- Bi<sub>2</sub>Sc<sub>2</sub>BaO (space group P4/mmm): Boltzmann equation in r²SCAN+rVV10 (remark: without scattering by electrons; metallic, and in good metals electrons carry most of the heat; the lattice part leaves out scattering by electrons, so may be too high) ratio of the best direction's lattice thermal conductivity to the worst's at 300 K by the Boltzmann equation in r2SCAN 2.40, lattice thermal conductivity in its worst direction at 300 K by the Boltzmann equation in r2SCAN 1.78 W/(m K), mean lattice thermal conductivity at 300 K by the Boltzmann equation in r2SCAN 3.44 W/(m K)
- CaAs<sub>2</sub>P (space group P-1): Boltzmann equation in r²SCAN (remark: without scattering by electrons) ratio of the best direction's lattice thermal conductivity to the worst's at 300 K by the Boltzmann equation in r2SCAN 1.79, lattice thermal conductivity in its worst direction at 300 K by the Boltzmann equation in r2SCAN 2.42 W/(m K), mean lattice thermal conductivity in r2SCAN at 300 K 3.26 W/(m K)
- SnCdCu<sub>2</sub>TeSe<sub>3</sub> (space group Cm): Boltzmann equation in r²SCAN (remark: without scattering by electrons) ratio of the best direction's lattice thermal conductivity to the worst's at 300 K by the Boltzmann equation in r2SCAN 1.14, lattice thermal conductivity in its worst direction at 300 K by the Boltzmann equation in r2SCAN 3.86 W/(m K), mean lattice thermal conductivity in r2SCAN at 300 K 4.19 W/(m K)
- SnHgAs<sub>2</sub> (space group I-42d): Boltzmann equation in r²SCAN+rVV10 (remark: without scattering by electrons) ratio of the best direction's lattice thermal conductivity to the worst's at 300 K by the Boltzmann equation in r2SCAN 1.03, lattice thermal conductivity in its worst direction at 300 K by the Boltzmann equation in r2SCAN 0.97 W/(m K), mean lattice thermal conductivity at 300 K by the Boltzmann equation in r2SCAN 1.00 W/(m K)
- Mn2FeO5 (space group Cmcm): Boltzmann equation in r²SCAN+rVV10 (remark: without scattering by electrons or spins; metallic, and in good metals electrons carry most of the heat; the lattice part leaves out scattering by electrons, so may be too high) ratio of the best direction's lattice thermal conductivity to the worst's at 300 K by the Boltzmann equation in r2SCAN 1.72, lattice thermal conductivity in its worst direction at 300 K by the Boltzmann equation in r2SCAN 3.03 W/(m K), mean lattice thermal conductivity at 300 K by the Boltzmann equation in r2SCAN 4.03 W/(m K)
- wurtzite gallium nitride: Boltzmann equation in r²SCAN ratio of the best direction's lattice thermal conductivity to the worst's at 300 K by the Boltzmann equation in r2SCAN 1.01, lattice thermal conductivity in its worst direction at 300 K by the Boltzmann equation in r2SCAN 229.96 W/(m K), mean width of the phonons, as a share of their frequency, in r2SCAN at 300 K 0.2 %, mean lattice thermal conductivity at 300 K by the Boltzmann equation in r2SCAN 230.54 W/(m K) [measured: thermal conductivity 210 W/(m K) (300 K)]
- CoAgSr<sub>2</sub>N<sub>2</sub> (space group Pmmm): Boltzmann equation in r²SCAN (remark: without scattering by spins) ratio of the best direction's lattice thermal conductivity to the worst's at 300 K by the Boltzmann equation in r2SCAN 6.80, lattice thermal conductivity in its worst direction at 300 K by the Boltzmann equation in r2SCAN 2.97 W/(m K), mean lattice thermal conductivity at 300 K by the Boltzmann equation in r2SCAN 10.34 W/(m K)
- Zn<sub>3</sub>Se<sub>2</sub>S (space group Cc): Boltzmann equation in r²SCAN ratio of the best direction's lattice thermal conductivity to the worst's at 300 K by the Boltzmann equation in r2SCAN 1.14, lattice thermal conductivity in its worst direction at 300 K by the Boltzmann equation in r2SCAN 13.82 W/(m K), mean width of the phonons, as a share of their frequency, at 300 K by the Boltzmann equation in r2SCAN 1.22 %, mean lattice thermal conductivity at 300 K by the Boltzmann equation in r2SCAN 14.69 W/(m K), mean lattice thermal conductivity in r2SCAN at 300 K in grains of 20 nm 2.87 W/(m K)
- CuIn2AsS2 (space group I-4m2): Boltzmann equation in r²SCAN+rVV10 (remark: without scattering by electrons) ratio of the best direction's lattice thermal conductivity to the worst's at 300 K by the Boltzmann equation in r2SCAN 1.59, lattice thermal conductivity in its worst direction at 300 K by the Boltzmann equation in r2SCAN 4.61 W/(m K), mean lattice thermal conductivity in r2SCAN with dispersion forces at 300 K 6.4 W/(m K)
- RuLiF<sub>6</sub> (space group R-3): Boltzmann equation in r²SCAN (remark: without scattering by spins) ratio of the best direction's lattice thermal conductivity to the worst's at 300 K by the Boltzmann equation in r2SCAN 1.13, lattice thermal conductivity in its worst direction at 300 K by the Boltzmann equation in r2SCAN 1.64 W/(m K), mean lattice thermal conductivity in r2SCAN at 300 K 1.71 W/(m K)
- TiPdF<sub>6</sub> (space group R-3): Boltzmann equation in r²SCAN (remark: without scattering by spins) ratio of the best direction's lattice thermal conductivity to the worst's at 300 K by the Boltzmann equation in r2SCAN 1.39, lattice thermal conductivity in its worst direction at 300 K by the Boltzmann equation in r2SCAN 4.22 W/(m K), mean lattice thermal conductivity in r2SCAN at 300 K 4.78 W/(m K)
- Sc3AlN2 (space group P63/mmc): Boltzmann equation in r²SCAN (remark: without scattering by electrons; metallic, and in good metals electrons carry most of the heat; the lattice part leaves out scattering by electrons, so may be too high) ratio of the best direction's lattice thermal conductivity to the worst's at 300 K by the Boltzmann equation in r2SCAN 1.67, lattice thermal conductivity in its worst direction at 300 K by the Boltzmann equation in r2SCAN 7.03 W/(m K), mean lattice thermal conductivity in r2SCAN at 300 K 10.18 W/(m K)